Calculated properties

We ran r2SCAN+D3(BJ) on Ga2AlN3 (P3m1, trigonal) (-1.5% uniaxial strain along [11-20]) and found that its calculated smallest direct gap is 2.812 eV. As measured, Ga2AlN3 (alloy, P63mc) has a band gap of 4.09 eV (film, photoluminescence peak). We ran DFT (PBEsol) on ordered Sn0.25Si0.5Ge0.25O2 (C2, monoclinic) (+1.2% uniaxial strain along [010]) and found that its longest distance from O to its first shell of neighbours is 1.745 Å and its mean transverse strain is -0.168 %. We ran DFT (r2SCAN) on Hf3NbO8 (Amm2) (remark: doubtful: it includes the strain energy of another functional's geometry) and found that its formation energy is -3.54 eV per atom. We ran SevenNet-0+D3(BJ) (machine-learned potential) on ordered Hf0.25Zr0.75S0.5Se1.5 (Pm, monoclinic) and found that its bulk modulus is 33 GPa. We ran DFT (PBE) on antiperovskite Mn4N (Pm-3m, cubic) (remark: doubtful) and found that its density of states within about 0.2 eV of the Fermi level is 1.002 states/eV per atom, its spin polarisation near the Fermi level is 57.19 % and its largest spin moment on one atom is 3.256 μB. When it is measured, the ordered moment is 3.85 μB (perovskite type, for Mn, Mn(e) site, antiparallel to Mn(f)). We ran GFN1-xTB (tight binding) on rock-salt VC (Fm-3m) and found that its bulk modulus is 215 GPa. When CuSnO2 (P4mm, tetragonal) is calculated with PBE+D3(BJ), the volume is 15.1 Å³ per atom. We ran DFT (LDA) on HgTi3 (Pm-3m, cubic) and found that its density of states within about 0.2 eV of the Fermi level is 1.229 states/eV per atom. When cubic perovskite SrZrO3 is calculated with DFT (PBEsol), the calculated smallest direct gap is 3.562 eV. We ran DFT (LDA) on K4CdP2 (R-3m, rhombohedral) (+3% uniaxial strain along [0001]) and found that its volume is 33.8 Å³ per atom. When Sn3HfZr2O9 (Cmmm) is calculated with DFT (PBE), the calculated smallest direct gap is 1.756 eV. We ran DFT (PBEsol) on Al5PAs3Sb (Cm) and found that its hole mass (harmonic mean over directions) is 0.349 m_e. We ran rSCAN on a 2D form of CdO (+2.4% biaxial strain in its plane) and found that its ionization energy is 4.54 eV. When ordered BaZr0.5Ti0.5O3 (P4mm, tetragonal) (+3% biaxial strain in the (001) plane) is calculated with DFT (PBEsol), the energy relative to the unstrained cell is 23.49 meV/atom and the mean in-plane stress, positive in tension is 8.925 GPa. We ran DFT (r2SCAN) on CCr2 (P-3m1, trigonal) and found that its density of states within about 0.2 eV of the Fermi level is 0.720 states/eV per atom and its mean Fermi velocity is 3.824 10⁵ m/s. When Sn2CSi (R3m, rhombohedral) (+1% biaxial strain in the (0001) plane) is calculated with PET-OMAD-S (machine-learned potential), the volume is 21.1 Å³ per atom. When Zn4CuGaO6 (P2/m, monoclinic) is calculated with SevenNet-l3i5 (machine-learned potential) (remark: without LO-TO splitting), the highest zone-center phonon is 543 cm⁻¹. When pyrite-type OsSe2 is calculated with PET-OMAD-S (machine-learned potential), the volume is 17.4 Å³ per atom. Experimentally, it has a volume of 17.52 Å³/atom (diffraction). We ran DFT (PBEsol) on CuAu-I-type MnPt (remark: not the ground state) and found that its magnetic moment is 2.14 μB per atom. When PdNiPb (P4/nmm, tetragonal) (on the lattice of PdNiGe) is calculated with BLYP, the density of states within about 0.2 eV of the Fermi level is 0.225 states/eV per atom. When Zr2V3Fe (R-3m, rhombohedral) is calculated with DFT (PBE), the density of states within about 0.2 eV of the Fermi level is 0.955 states/eV per atom. When Ni2AgGe (Fm-3m, cubic) (on the lattice of Ni2ZnGe) is calculated with DFT (PBEsol), the magnetic moment is 0.00 μB per atom. When ordered Mg0.25Cd0.375Hg0.375Te (P222, orthorhombic) is calculated with DFT (PBE), the electron effective mass is 0.04 electron masses. We ran DFT (PBEsol) on ScMg2TaO6 (Pmm2, orthorhombic) (remark: doubtful) and found that its hole mass (harmonic mean over directions) is 3.760 m_e. When CaBiS2F (P4/nmm, tetragonal) (on the lattice of SrBiS2F) is calculated with PBE+D3(BJ), the lowest optical phonon at the zone centre (negative if imaginary) is -58.06 cm⁻¹. When BiScAl2O6 (P2_1/c, monoclinic) is calculated with SevenNet-0+D3(BJ) (machine-learned potential), the formation energy is -2.62 eV per atom. When ordered Sn0.5Si0.25Ge0.25Te2 (Pmmm, orthorhombic) is calculated with DFT (PBEsol), the volume is 31.8 Å³ per atom. We ran DFT (PBE) on a 2D form of Pt3Te2 (+1% biaxial strain in its plane) (remark: doubtful) and found that its density of states within about 0.2 eV of the Fermi level is 0.346 states/eV per atom. We ran SevenNet-0 (machine-learned potential) on Cd2STe (P3m1) and found that its elastic constant C44 is 9.26 GPa, its Poisson's ratio (Hill average) is 0.378, its longitudinal speed of sound in a polycrystal is 3.194 km/s, its transverse speed of sound in a polycrystal is 1.413 km/s and its elastic Debye temperature is 151.0 K. We ran DFT (PBEsol) on Rb2PdC2 (P-3m1) (on the lattice of K2PdC2) and found that its mean distance to the nearest neighbour is 2.091 Å and its mean distance from the Rb site to its 12 nearest neighbours is 3.345 Å. We ran DFT (LDA) on AuSb2 (Pa-3, cubic) and found that its lowest optical phonon at the zone centre (negative if imaginary) is 41.89 cm⁻¹. We ran rev-vdW-DF2 on SbB7N8 (Amm2, orthorhombic) and found that its density is 3.155 g/cm³, its mean distance to the nearest neighbour is 1.489 Å, its lattice constant a is 2.583 Å, its lattice constant b is 13.22 Å, its lattice constant c is 9.544 Å and its mean distance from the Sb site to its 3 nearest neighbours is 2.003 Å.